DFT results

Crystal, Space group, Case, Functional, Remark, Result, experiment
Cu2AsF, P-4m2, -, revPBE, -, DOS within ~0.2 eV of EF 0.268 states/eV per atom; average electron speed at the Fermi level 6.343 10⁵ m/s; elastic stiffness constant C11 54.66 GPa; elastic stiffness constant C12 40.43 GPa; elastic stiffness constant C13 63.12 GPa; elastic stiffness constant C33 163.8 GPa, -
trigonal NiCoRuSi6, "P3m1, trigonal", +0.75% shear strain between [11-20] and [0001], optB88-vdW, -, DOS within ~0.2 eV of EF 0.362 states/eV per atom, -
trigonal CuLi2Cl3, "P-3m1, trigonal", -, PBEsol0, -, calculated band-gap energy 5.15 eV, -
rhombohedral HgPbSe2, "R-3m, rhombohedral", at 1 GPa, LDA, -, average volume per atom 24.1 Å3/atom, -
RuNiCuAl3, Amm2, -, PET-OMat-S (machine-learned potential), -, average volume per atom 12.9 Å3/atom, -
monoclinic In6Se7, "P21/m, monoclinic", +2% uniaxial strain along [100], HSE06@PBE, "doubtful: the step to a band edge, which was taken from another method's bands, may not hold here", calculated Eg (direct) 0.642 eV, "unstrained In6Se7 (P21/m): smallest direct gap = 0.77 eV (300 K, microthermoreflectance)"
rhombohedral AlInSc2O6, "R3, rhombohedral", -, r²SCAN, -, average volume per atom 11.1 Å3/atom, -
GaTe, -, 2D sheet, PBE, -, mh* (harmonic average over directions) 1.736 m₀, -
cubic SrF2, Fm-3m, at 2 GPa, PBE, -, a-axis length 5.801 Å; crystallographic density Dx 4.275 g/cc; average nearest-neighbour interatomic distance 2.512 Å; distance from fluorine to the closest atom in its first coordination shell 2.512 Å; maximum first-shell F–neighbour separation r_max 2.512 Å; ΔV/V -2.855 %, "SrF2 (Fm-3m) at ambient pressure: density = 4.24 g/cm³ (293 K); SrF2 (fluorite, Fm-3m) at ambient pressure: a = 5.81 Å"
orthorhombic Ga2InP3, "Imm2, orthorhombic", -, PET-OMat-S (machine-learned potential), -, bulk modulus B0 69 GPa, -
orthorhombic ZrSi, "Cmmm, orthorhombic", -, vdW-DF-cx, -, DOS within ~0.2 eV of EF 0.462 states/eV per atom; energy difference ΔE with respect to the Pnma phase 365.4 meV per atom, -
rhombohedral Al2NP, "R-3m, rhombohedral", -, PBEsol, -, a-axis length 3.142 Å; lattice parameter c 16.59 Å; crystallographic density Dx 3.474 g/cc; average nearest-neighbour interatomic distance 2.220 Å, -
β-Tl, -, -, revPBE, -, DOS within ~0.2 eV of EF 0.536 states/eV per atom; average electron speed at the Fermi level 11.02 10⁵ m/s; orientationally averaged unscreened plasma frequency 7.554 eV; direction-averaged ρλ 10.46 10⁻¹⁶ Ω m², -
wurtzite CdS, P63mc, -2.4% biaxial strain in the (0001) plane, PET-MAD-S 1.6+D3(BJ) (machine-learned potential), without LO-TO splitting, highest Γ-point phonon frequency 321 cm⁻¹, "CdS (F-43m): highest zone-centre phonon = 246 cm⁻¹ (film, 4.1 nm, 100 K, in situ resonant Raman)"
trigonal ordered WS0.5Se1.5, "P3m1, trigonal", "-1.5% uniaxial strain along [1-100], other dimensions held", PBE+D3(BJ), -, minimum optical phonon frequency ω_min at the Γ point (imaginary modes negative) 28.37 cm⁻¹; mean high-frequency relative permittivity 12.86; orientationally averaged refractive index in the long-wavelength limit 3.586, -
cubic FeNi3, "Fm-3m, cubic", -, PBE, -, a-axis length 5.645 Å; crystallographic density Dx 8.565 g/cc; average nearest-neighbour interatomic distance 2.444 Å, -
gamma-CuTi, "P4/nmm, tetragonal", at 6 GPa, PBE, without LO-TO splitting, highest Γ-point phonon frequency 317 cm⁻¹, -
orthorhombic NbHf2Y, "Pmm2, orthorhombic", -, PET-OMAD-S (machine-learned potential), -, bulk modulus B0 86 GPa, -
PbSnSe3, -, "sheet, -1.2% uniaxial strain in its plane, at right angles to a shortest lattice vector", PBE, doubtful, work function φ 5.73 eV, -
hexagonal BN, -, "+3% uniaxial strain along [0001], other dimensions held", rev-vdW-DF2, doubtful, mh* (harmonic average over directions) 1.035 m₀, -
Ni2AlSb, P4mm, +1.5% biaxial strain in the (100) plane, PBE, -, lattice parameter c 5.194 Å; crystallographic density Dx 7.331 g/cc; average nearest-neighbour interatomic distance 2.486 Å; distance from aluminum to the closest atom in its first coordination shell 2.412 Å; maximum first-shell Al–neighbour separation r_max 3.008 Å; strain component in the direction normal to (100) -2.539 %, -
tetragonal NbTaNa2O6, "P4/mmm, tetragonal", -3% biaxial strain in the (001) plane, HSE06@PBE, -, calculated Eg (direct) 3.972 eV, -
hexagonal ordered Sn0.5Ge0.5, "P63mc, hexagonal", -, r²SCAN, -, heat of formation 0.05 eV/atom, -
cubic AlZr2Sc, "Fm-3m, cubic", -, PET-OMat-S (machine-learned potential), -, minimum optical phonon frequency ω_min at the Γ point (imaginary modes negative) 121.0 cm⁻¹, -